Sc substituting for Ti (site 1 of 2) in Ti2TaNbC4 (P4mm) (1 in 8) was studied in r2SCAN, where its lattice parameter a equals 3.129 angstrom, its lattice constant c equals 8.843 angstrom, its average bond length at the dopant site (6 nearest neighbors) equals 2.251 angstrom and its relative variation of the volume per atom equals 1.043 %.
Within r2SCAN, half-Heusler VRuSb (F4̄3m, no. 216) is found to have a lattice parameter a of 6.007 angstrom. In experiments on it, a = 6.065 Å (experimental value quoted from Evers et al.).
A Ta-on-Sb substitution (site 1 of 3) in SbTe (P3̄m1, no. 164) (sublattice concentration 1/18) was studied in r2SCAN+rVV10, where its lattice parameter a equals 4.301 angstrom, its lattice constant c equals 24.08 angstrom, its average bond length at the dopant site (6 nearest neighbors) equals 2.838 angstrom and its relative variation of the volume per atom equals -0.843 %.
Within PBEsol, Nb₂MoCo (Fm3̄m, no. 225) is found to have a lattice parameter a of 6.240 angstrom, a mass density of 9.314 g/cm3, an average nearest-neighbor distance of 2.702 angstrom and a minimum nearest-neighbour distance of 2.702 angstrom.
Within r2SCAN, V₃W (Immm, no. 71) is found to have a lattice parameter a of 3.043 angstrom, a b of 4.307 angstrom, a lattice constant c of 8.525 angstrom, a mass density of 10.01 g/cm3, an average nearest-neighbor distance of 2.613 angstrom and an average bond length from V to its 8 closest atoms of 2.630 angstrom.
Within r2SCAN, La₂W₂O₉ (P1̄, no. 2) is found to have a lattice parameter a of 7.048 angstrom, a b of 7.296 angstrom and a lattice constant c of 7.305 angstrom. As measured, it has a = 7.249, b = 7.288, c = 7.043 Å (neutron powder diffraction, on the paper's own axes).
Within r2SCAN, a Ge-on-Cr substitution in A15 Cr₃Si (sublattice concentration 1/24) is found to have a lattice parameter a of 4.497 angstrom, an average bond length at the dopant site (14 nearest neighbors) of 2.640 angstrom and a relative variation of the volume per atom of 1.124 %.
Within r2SCAN, a Be-on-Mg substitution in chalcopyrite MgSiP₂ (sublattice concentration 1/10) is found to have a lattice parameter a of 5.638 angstrom, a lattice constant c of 10.30 angstrom, an average bond length at the dopant site (4 nearest neighbors) of 2.288 angstrom and a relative variation of the volume per atom of -1.943 %.
A Pd-on-Ir substitution (site 3 of 4) in Hf₂ZrIr₉ (P4/mmm, no. 123) (dopant: Pd, 11.1%) was studied in r2SCAN, where its lattice parameter a equals 3.957 angstrom, its lattice constant c equals 11.81 angstrom, its average bond length at the dopant site (12 nearest neighbors) equals 2.797 angstrom and its relative variation of the volume per atom equals 0.250 %.
Within r2SCAN, Br substituting for O (site 3 of 3) in MgLa2TiO6 (P21/c) (1 in 24) is found to have a lattice parameter a of 5.642 angstrom, a b of 5.743 angstrom, a lattice constant c of 9.719 angstrom, an average bond length at the dopant site (2 nearest neighbors) of 2.410 angstrom and a relative variation of the volume per atom of 4.911 %.
MgTaRuCo (F4̄3m, no. 216) was studied in PBEsol, where its lattice parameter a equals 6.081 angstrom.
A Si-on-Al substitution in La₃TiAlS₇ (P6₃, no. 173) (sublattice concentration 1/4) was studied in r2SCAN, where its lattice parameter a equals 10.27 angstrom, its lattice constant c equals 6.012 angstrom, its average bond length at the dopant site (4 nearest neighbors) equals 2.128 angstrom and its relative variation of the volume per atom equals -1.382 %.
Within PBEsol, LaSb₅O₁₂ (R3̄m, no. 166) is found to have a lattice parameter a of 7.307 angstrom and a lattice constant c of 16.48 angstrom. Experimentally, it has a = 7.271, c = 16.467 Å (293 K, diffraction).
Within r2SCAN, Ti₃Zr₂C₂N₃ (C2/m, no. 12) is found to have a lattice parameter a of 10.43 angstrom, a b of 3.142 angstrom, a lattice constant c of 7.684 angstrom, a mass density of 5.963 g/cm3, an average nearest-neighbor distance of 2.157 angstrom and a conventional-cell β of 119.9 degrees.
A Zn-on-Co substitution (site 1 of 7) in Co₇Pd₄Ni₃ (P3m1, no. 156) (dopant: Zn, 14.3%) was studied in r2SCAN, where its lattice parameter a equals 2.602 angstrom, its lattice constant c equals 29.36 angstrom, its average bond length at the dopant site (12 nearest neighbors) equals 2.602 angstrom and its relative variation of the volume per atom equals 1.806 %.
Within r2SCAN, TaNbAsP (P1) is found to have a lattice parameter a of 3.387 angstrom, a b of 3.395 angstrom and a lattice constant c of 17.54 angstrom.